Computed values

At the r2SCAN+rVV10 level, Sc4ZrO in C2/c shows a crystallographic density Dx of 4.04 g/cc, a ΔE vs. competing phases of 28 meV/atom, a cohesive energy Ec of 5.35 eV/atom and a Fermi-level density of states of 1.01 per eV per atom.
At the r2SCAN+rVV10 level, Ba₆As₃O₂ in I4/mmm shows a Wulff shape elongation of 1, an ECS flatness of 1.276, a proportion of the equilibrium particle surface occupied by the dominant facet type of 52 %, an area-averaged γ of the equilibrium crystal shape (ECS) of 0.51 J/m2, an E_f of a 5 nm nanoparticle of -1.713 eV/atom and a sphericity of the Wulff shape of 0.88.
At the r2SCAN+rVV10 level, InAsTe₃ in R3m shows a V/N of 32.7 Å3/atom.
According to r2SCAN meta-GGA, LuCuS₂ in Pnma has a crystallographic density Dx of 6.38 g/cc, a ΔE vs. competing phases of -16 meV/atom and a cohesive energy Ec of 5.09 eV/atom.
At the r2SCAN meta-GGA level, Sc₃GaO₆ in Ia3̄ (no spin) shows a formation energy from the elements of -3.37 eV/atom.
At the r2SCAN meta-GGA level, the (0001) surface plane of Pd₃Tl₂S₂ in R3̄m shows a surface energy per unit area of 0.32 J/m2.
According to an optimally tuned hybrid with spin-orbit coupling, Sn₂(BF₄)F₃ in Pnma has a theoretical E_gap of 7.48 eV.
At the r2SCAN+U level, cassiterite (SnO₂) (no spin) shows a V/N of 12.1 Å3/atom. When SnO2 (P42/mnm) is measured, the volume is 11.91 Å³/atom (diffraction).
At the r2SCAN meta-GGA level, Ti₆O in P3̄1c shows a total magnetic moment per atom of 0.00 Bohr magnetons per atom.
At the r2SCAN meta-GGA level, CuHg₂InS₄ in Pmn2₁ shows a crystallographic density Dx of 6.24 g/cc, a ΔE vs. competing phases of 15 meV/atom and a cohesive energy Ec of 2.80 eV/atom.
At the r2SCAN meta-GGA level, TlScO₂ in Pmmn shows a high-frequency dielectric constant ε∞ (r2SCAN) of 9.35.
According to r2SCAN meta-GGA, the (001) surface plane of WIr₂ in Cmcm has a WF of 5.18 eV.